LaRuGe<sub>2</sub> (space group R-3m) / HSE06 hybrid DFT / V/N: 20.2 Å³/atom
Ta2HfAl9 (space group Fmmm) / r2SCAN meta-GGA / V/N: 16.1 Å³/atom
Sn<sub>2</sub>Ge<sub>5</sub>C (space group Cmm2), (100)-plane biaxial strain: +0.8% / DFT (PBEsol) / V/N: 22.5 Å³/atom
AuRhCuZn (space group F-43m) / WC / V/N: 13.7 Å³/atom
Ta2W2Ti (space group C2/m) / DFT (PBEsol) / V/N: 16.5 Å³/atom
IrPt<sub>3</sub> (space group Pm-3m) / AM05 / V/N: 14.7 Å³/atom
yttrium dialuminide (space group P6/mmm), (0001)-plane biaxial strain: -2% / HSE06 hybrid DFT / V/N: 20.4 Å³/atom
barium nickelate (space group P6<sub>3</sub>mc), -1.5% uniaxial strain parallel to [11-20] / r2SCAN meta-GGA (remark: doubtful) / V/N: 13.1 Å³/atom [experiment: unstrained BaNiO3 (P63mc): volume = 13.20 Å³/atom (diffraction)]